Q: What does r²SCAN+U give for HgPuV2O8 (C2/m, No. 12)?
A: The formation energy from the elements is -2.3 eV per atom.

Task: estimate the DFT-r2SCAN result for Y3Zn3Ga2 (Cmcm, No. 63).
Answer: formation energy from the elements -0.6 eV per atom

Task: estimate the r²SCAN+rVV10 result for TlGa2I3 (I4/mmm, No. 139).
Answer: formation energy from the elements -0.4 eV per atom

Task: estimate the r²SCAN+rVV10 result for C6H12CaO14P2 (P-1, No. 2).
Answer: formation energy from the elements -1.3 eV per atom

Q: What does DFT-r2SCAN give for NbNiZn (Pmma, No. 51)?
A: The formation energy from the elements is -0.2 eV per atom.

Q: What does r²SCAN+rVV10 give for H (Pa-3, No. 205)?
A: The formation energy from the elements is 0.0 eV per atom.

Q: What does DFT-r2SCAN give for Y2Ni3PtSi4 (P-4m2, No. 115)?
A: The formation energy from the elements is -1.0 eV per atom.

Task: estimate the r²SCAN+rVV10 result for Cs6AuBr3F2 (C2/m, No. 12).
Answer: formation energy from the elements -2.0 eV per atom

Q: What does DFT-r2SCAN give for L10 NiCu (P4/mmm, No. 123)?
A: The formation energy from the elements is 0.1 eV per atom.

Task: estimate the DFT-r2SCAN result for RbLiPbO3 (P21/m).
Answer: formation energy from the elements -1.5 eV per atom

Task: estimate the r²SCAN+U result for Ca3FeScSi3O12 (Ia-3, No. 206).
Answer: formation energy from the elements -3.3 eV per atom

Task: estimate the r²SCAN+U result for Ni2CoV3(PO4)6 (P1, No. 1).
Answer: formation energy from the elements -2.3 eV per atom

Q: What does DFT-r2SCAN give for tetragonal KHF2?
A: The formation energy from the elements is -2.4 eV per atom.
Measurements on it find a formation enthalpy of -927.8 kJ/mol, or -2.404 eV/atom (298.15 K, evaluated thermochemical table).

Q: What does DFT-r2SCAN give for Ba2HfTiN4 (P4mm, No. 99)?
A: The formation energy from the elements is -1.5 eV per atom.

Q: What does r²SCAN+U give for Li6CuB4O10 (P-1, No. 2)?
A: The formation energy from the elements is -2.4 eV per atom.

Q: What does DFT-r2SCAN give for HfCoNiSn (F-43m)?
A: The formation energy from the elements is -0.4 eV per atom.

Q: What does r²SCAN+rVV10 give for BaCu (P63/mmc)?
A: The formation energy from the elements is 0.0 eV per atom.

Q: What does r²SCAN+rVV10 give for Mg3Ga2Se6 (R3, No. 146)?
A: The formation energy from the elements is -1.1 eV per atom.

Task: estimate the DFT-r2SCAN result for Mg4PdPt2Ag (R-3m, No. 166).
Answer: formation energy from the elements -0.7 eV per atom

Q: What does DFT-r2SCAN give for Y3AgAl8 (R3m)?
A: The formation energy from the elements is -0.4 eV per atom.

Task: estimate the r²SCAN+rVV10 result for LaMgBi2 (P4/mmm, No. 123).
Answer: formation energy from the elements -0.7 eV per atom

Q: What does DFT-r2SCAN give for Sc2TiZnN (P4/mmm, No. 123)?
A: The formation energy from the elements is -1.0 eV per atom.

Task: estimate the DFT-r2SCAN result for La8Ag2Ga (C2/m).
Answer: formation energy from the elements -0.2 eV per atom

Q: What does r²SCAN+rVV10 give for C2H3MnN9O (P21/c, No. 14)?
A: The formation energy from the elements is -0.1 eV per atom.